LDA predicts that Tl4C3 [R-3m] has an elastic stiffness constant C33 of 117.6 GPa, an elastic stiffness constant C44 of 26.79 GPa, an isotropic Poisson ratio (VRH) of 0.325, a vL (polycrystal) of 3.434 km s⁻¹, a polycrystalline transverse sound velocity of 1.750 km s⁻¹ and a Debye temperature from elastic constants of 221.4 K. In experiments on HfN (B1, Fm-3m), the Debye temperature is 421 K (calorimetric, computed per mole of metal atoms only, low-temperature specific heat). In experiments on HfN (Fm-3m), the Poisson's ratio is 0.28 (sound velocity). GGA-PBEsol gives HfN [P63/mmc] an elastic stiffness constant C33 of 585.0 GPa, an elastic stiffness constant C44 of 136.8 GPa, an isotropic Poisson ratio (VRH) of 0.246, a vL (polycrystal) of 6.071 km s⁻¹, a polycrystalline transverse sound velocity of 3.522 km s⁻¹ and a Debye temperature from elastic constants of 518.0 K. Experimentally, Al2O3 (R-3c) has a longitudinal speed of sound of 10.88 km/s (295 K, Voigt-Reuss-Hill average of measured elastic constants). Experimentally, Al2O3 (alumina) has a Poisson's ratio of 0.22 (298 K). Experimentally, Al2O3 (phase not stated) has a Debye temperature of 970 K. Experimentally, Al2O3 (α-Al2O3, R-3c) has a transverse speed of sound of 6.402 km/s (298 K, Hill average of single-crystal constants, ultrasonic pulse). r2SCAN+rVV10 gives Al2O3 [R-3] an elastic stiffness constant C33 of 371.7 GPa, an elastic stiffness constant C44 of 103.7 GPa, an isotropic Poisson ratio (VRH) of 0.227, a vL (polycrystal) of 10.29 km s⁻¹, a polycrystalline transverse sound velocity of 6.116 km s⁻¹ and a Debye temperature from elastic constants of 974.0 K. GGA-PBE predicts that CdPbS2 [R-3m] has an elastic stiffness constant C33 of 92.64 GPa, an elastic stiffness constant C44 of 25.96 GPa, an isotropic Poisson ratio (VRH) of 0.330, a vL (polycrystal) of 3.732 km s⁻¹, a polycrystalline transverse sound velocity of 1.881 km s⁻¹ and a Debye temperature from elastic constants of 218.4 K. GGA-PBE gives Ga2AlAs3 [P3m1] an elastic stiffness constant C33 of 132.0 GPa and an elastic stiffness constant C44 of 35.36 GPa. GGA-PBEsol predicts that Al2AsSb [P3m1] has an elastic stiffness constant C33 of 126.5 GPa and an elastic stiffness constant C44 of 25.69 GPa. GGA-PBEsol predicts that Mg7La [P4/mmm] has an elastic stiffness constant C33 of 49.90 GPa and an elastic stiffness constant C44 of 37.35 GPa. In the lab, TiSrO3 (Pm-3m) shows a Debye temperature of 433 K (oxygen-deficient, n-type). In the lab, TiSrO3 (perovskite, Pm-3m) shows a transverse speed of sound of 4.77 km/s (isotropic aggregate). In the lab, TiSrO3 (perovskite, cubic, Pm-3m) shows a Poisson's ratio of 0.226 (298 K, Hill average of single-crystal constants, ultrasonic pulse) and a longitudinal speed of sound of 8.029 km/s (298 K, Hill average of single-crystal constants, ultrasonic pulse). GGA-PBE gives TiSrO3 [R3m] an elastic stiffness constant C33 of 234.0 GPa, an elastic stiffness constant C44 of 38.54 GPa, an isotropic Poisson ratio (VRH) of 0.307, a vL (polycrystal) of 6.452 km s⁻¹, a polycrystalline transverse sound velocity of 3.403 km s⁻¹ and a Debye temperature from elastic constants of 490.3 K.